Calculated properties

Q: What does hybrid DFT (HSE06) give for Cs2 Sb1 (Pnma)?
A: The calculated bandgap is 0.9 eV.

Task: estimate the GW (G0W0@r2SCAN) result for InGaS3 (Cmc21).
Answer: calculated bandgap 3.0 eV
When InGaS3 (P61) is measured, the band gap is 2.73 eV (imaging spectroscopic ellipsometry).

Task: estimate the DFT (r2SCAN) result for Pd12PtAu3 (P4/mmm).
Answer: calculated bandgap 0.0 eV

Q: What does hybrid DFT (HSE06) give for Ba2 Mg1 N4 W1 (Pmmn)?
A: The calculated bandgap is 2.3 eV.

Q: What does DFT (r2SCAN) give for Hf1 Mg1 Ti1 (P4/nmm)?
A: The calculated bandgap is 0.0 eV.

Q: What does hybrid DFT (HSE06) give for C4H4Cl6Ga2N2 (P21/c)?
A: The calculated bandgap is 4.0 eV.

Task: estimate the hybrid DFT (HSE06) result for Cu2InAlSeS3 (P1).
Answer: calculated bandgap 1.9 eV

Task: estimate the GW (G0W0@r2SCAN) result for MgSnAsP (I212121).
Answer: calculated bandgap 1.9 eV

Q: What does r2SCAN+U+rVV10 give for Ca1 Fe2 I8 (C2/m)?
A: The calculated bandgap is 1.4 eV.

Q: What does r2SCAN+rVV10 give for CaHPO3·H2O (P21/c)?
A: The calculated bandgap is 6.9 eV.

Q: What does hybrid DFT (HSE06) give for Al1 Li1 Si2 Sr2 (Ibam)?
A: The calculated bandgap is 0.0 eV.

Q: What does hybrid DFT (HSE06) give for pabstite (BaSnSi3O9)?
A: The calculated bandgap is 5.8 eV.

Task: estimate the hybrid DFT (HSE06) result for Rb4EuBr6 (R-3c).
Answer: calculated bandgap 3.1 eV

Q: What does hybrid DFT (HSE06) give for C8H8K2O8Zn (C2/c)?
A: The calculated bandgap is 6.5 eV.

Task: estimate the DFT (r2SCAN) result for Ni5 Pt4 Rh1 (P4/mmm).
Answer: calculated bandgap 0.0 eV

Task: estimate the r2SCAN+rVV10 result for Ce1 Cu2 K2 Se4 (C2/m).
Answer: calculated bandgap 0.2 eV

Task: estimate the r2SCAN+rVV10 result for Al1 As2 Cs1 Rb2 (Ibam).
Answer: calculated bandgap 0.7 eV

Q: What does hybrid DFT (HSE06) give for Ca2 Cl7 Cs2 K1 (I4/mmm)?
A: The calculated bandgap is 6.4 eV.

Q: What does hybrid DFT (HSE06) give for Cs3 F9 Mn2 Sr1 (P-3m1)?
A: The calculated bandgap is 5.8 eV.

Q: What does hybrid DFT (HSE06) give for Li3AuS2 (Ibam)?
A: The calculated bandgap is 2.8 eV.

Q: What does hybrid DFT (HSE06) give for Ge1 O8 Ru1 Y2 (C2)?
A: The calculated bandgap is 1.9 eV.

Task: estimate the hybrid DFT (HSE06) result for B1 Cl5 Gd4 (C2/m).
Answer: calculated bandgap 0.0 eV

Q: What does hybrid DFT (HSE06) give for Bi1 O8 Sr6 (Fm-3m)?
A: The calculated bandgap is 0.0 eV.

Q: What does DFT (r2SCAN) give for Cu2 Ga2 Ni3 (C2/m)?
A: The calculated bandgap is 0.0 eV.

Task: estimate the hybrid DFT (HSE06) result for Ba1 Ge2 Zn3 (C2/m).
Answer: calculated bandgap 0.0 eV

Q: What does hybrid DFT (HSE06) give for Ba2MgSnTe5 (Cmc21)?
A: The calculated bandgap is 0.4 eV.

Q: What does hybrid DFT (HSE06) give for F8 Na2 U1 (I4/mmm)?
A: The calculated bandgap is 4.7 eV.

Task: estimate the hybrid DFT (HSE06) result for Cs1 O8 P2 Re1 (P-3).
Answer: calculated bandgap 1.6 eV

Q: What does hybrid DFT (HSE06) give for K3 Sb3 Sn1 (Cm)?
A: The calculated bandgap is 0.2 eV.

Q: What does r2SCAN+rVV10 give for Ac2 Hf1 Rb2 Se6 (C2/m)?
A: The calculated bandgap is 2.4 eV.

Q: What does hybrid DFT (HSE06) give for Na3BiPu2S6 (C2/m)?
A: The calculated bandgap is 2.8 eV.

Task: estimate the hybrid DFT (HSE06) result for Ba1 F8 In2 (C2/m).
Answer: calculated bandgap 6.1 eV